InGa3N3Sb in P3m1 by LDA -> volume 16.1 Å^3/atom
Na2Hg2GeSn in P-6m2 by r2SCAN -> mass per unit volume 7.448 g/cm^3, avg. NN distance rNN 2.939 angstrom, a-axis lattice constant 4.814 angstrom, unit cell dimension c 7.094 angstrom, average distance from the Hg site to its 3 nearest neighbors 2.779 angstrom
Au4Ag2Cd3 in C2/m, (010) plane strained biaxially by -2.4% by HSE12s (remark: doubtful: the k-mesh, or the interpolation on it, may be too coarse) -> elastic strain energy 10.73 meV atom⁻¹, average in-plane normal stress (+ tensile, − compressive) -2.623 GPa
Ba4Ta2O9 in P63/m, +2.4% uniaxial strain along [1-100] by r2SCAN -> lowest q = 0 optical phonon frequency ν_opt (minus sign if imaginary) 36.48 1/cm, ε∞ (isotropic average) 3.633, static refractive index n(0) averaged over directions 1.906
PuGa3 in Pm-3m by HSE06 -> theoretical VBM–CBM gap 0.00 eV; vs lab value: PuGa3 (hexagonal, Ni3Sn type, P63/mmc): band gap = 0 eV (a metal, no gap)
AgGaS2 in R-3m by HSE06 -> theoretical smallest valence-to-conduction band gap at the same k-point 2.359 eV; vs lab value: AgGaS2 (I-42d): band gap = 2.58 eV
L12 PtNi3, shear strain of +3.6% between the [110] and [001] directions by MVS -> net magnetization 0.73 μB/atom; vs lab value: unstrained PtNi3 (Cu3Au type (L1_2), ordered, Pm-3m): saturation moment per atom = 0.38 μB (annealed, ordered; extrapolated to 0 K)
WAlO4 in Immm, at 15 gigapascals by r2SCAN (remark: doubtful: the cells may differ in a second way, such as a distortion that only some of them made, so their differences needn't come from the stated change) -> maximum distance from W to its first-shell neighbors 2.038 angstrom, relative volume variation -5.919 %